First-principles data

[BEEF-vdW] monoclinic ZrLaBa₂O₆ (C2/m), neutral Zr-on-Ba antisite (Zr_{Ba}), relative to the pure elements, supercell of 30 atoms (remark: doubtful: it includes the strain energy of another functional's geometry): formation energy E_f = -4.78 eV
[MACE-MPA-0 (machine-learned potential)] hexagonal AlPtHf (P6̄2m): volume per atom = 17.6 A^3/atom
[HISS+SOC] trigonal TlScGeBr₆ (P312), (112̄0) surface plane, film thickness 7.0 Å: calculated min. direct gap = 4.259 eV
[r2SCAN] tetragonal MgGeP₂ (P4̄m2), neutral Mg vacancy (V_{Mg}), supercell size: 32 atoms: mean radial displacement of the defect's first coordination shell (positive outward) = -0.455 angstrom, maximum displacement of a host atom from its unrelaxed position = 0.776 angstrom
[EAM (force field)] ZrTiNi4 (Cmmm) (remark: doubtful: it relaxed to a cell whose proportions differ from the given one's by over 8%): volume per atom = 13.3 A^3/atom
[PBEsol] rhombohedral Ru₄WTi₃ (R3̄m): minimum optical phonon frequency ω_min at the Γ point (imaginary modes negative) = 90.64 cm⁻¹
[HSE12s] KCrS2 (R3m): calculated largest Eg near the Fermi energy = 2.578 eV, calculated occupied-unoccupied gap = 2.578 eV, maximum spin magnetic moment on a single atom = 3.082 Bohr magnetons; vs measured: KCrS2 (R-3m): ordered moment = 3.04 μB (powder, for Cr, neutron diffraction)
[HSE06] Fe2TlS2 (I4/mmm): density of states within about 0.2 eV of the Fermi energy = 0.203 states/eV per atom
[HSEsol] cubic NpB₁₂ (Fm3̄m): density of states within about 0.4 eV of the Fermi energy = 0.093 states/eV per atom, spin polarisation near the Fermi level = -13.25 %, maximum spin magnetic moment on a single atom = 2.926 Bohr magnetons
[HSE03+SOC] orthorhombic Ag₃SeF₂ (Immm), (010) surface plane, film thickness 10.3 Å: density of states within about 0.2 eV of the Fermi energy = 0.204 states/eV per atom
[r2SCAN] monoclinic IrRb₂O₂F₄ (C2/m): volume per atom = 16.4 A^3/atom
[PBEsol+DMFT] orthorhombic VMo₂WTe₈ (Pmm2), neutral Te vacancy (Vac_{Te}) (site 3 of 4), supercell size: 24 atoms (remark: doubtful: the cell, or its vacuum, may be too small for this result): largest paramagnetic-state d-shell local moment at long times = 1.295 Bohr magnetons
[r2SCAN] GaAl4PAs4 (Imm2): heat of formation = -0.61 eV atom⁻¹
[r2SCAN+D4] LaAu4AgGa2 (R-3m), (11-20) surface, 8.9 Å film (remark: doubtful): density of states within about 0.2 eV of the Fermi energy = 0.434 states/eV per atom
[r2SCAN+D3(BJ)-ATM] rhombohedral La₈As₃P₃N (R3̄m), O-on-P substitution (O_{P}), 1/6 substitution: density of states within about 0.4 eV of the Fermi energy = 0.543 states/eV per atom
[HISS] tetragonal Pt₃CoFe₄ (I4/mmm), (100) surface plane, film thickness 9.4 Å (remark: doubtful: the cells may be in different spin or electronic states, so their differences needn't come from the stated change): work function Φ = 4.43 eV
[HSE06] monoclinic Zn₄MgSe₄Te (Cm): lattice parameter a = 13.72 angstrom, b-axis lattice constant = 4.132 angstrom, cell length c = 10.12 angstrom, theoretical density = 4.860 g/cm3, average nearest-neighbour interatomic distance = 2.494 angstrom, β (conventional cell) = 119.7 °
[r2SCAN] AlP3 (R-3m), (0001) surface, 9.1 Å film: CBM depth below vacuum = 5.07 eV
[HSE06] monoclinic HgNaSe (C2/m): calculated largest Eg near the Fermi energy = 2.269 eV, calculated occupied-unoccupied gap = 2.269 eV
[PET-OMAD-S (machine-learned potential)] monoclinic GaAl₃Mg₂Ge₂N₈ (Cm): volume per atom = 11.3 A^3/atom
[MS-PBEl] ilmenite-type MgSiO₃, Zr-on-Mg substitution (Zr_{Mg}), 1/8 substitution: net spin magnetisation per cell = 2 Bohr magnetons, maximum spin magnetic moment on a single atom = 1.350 Bohr magnetons
[r2SCAN] FeB (Cmcm), Ni substituting for Fe, 1 in 12: ΔE_sub = 0.29 eV
[r2SCAN] ordered Hf₀.₆Ti₀.₄S₂, Se-on-S substitution (Se_{S}) (site 3 of 5) in a sheet, 1/20 substitution: ionization energy = 6.44 eV
[HSEsol] tetragonal Ni₉VSc₂ (P4/mmm): density of states within about 0.4 eV of the Fermi energy = 0.321 states/eV per atom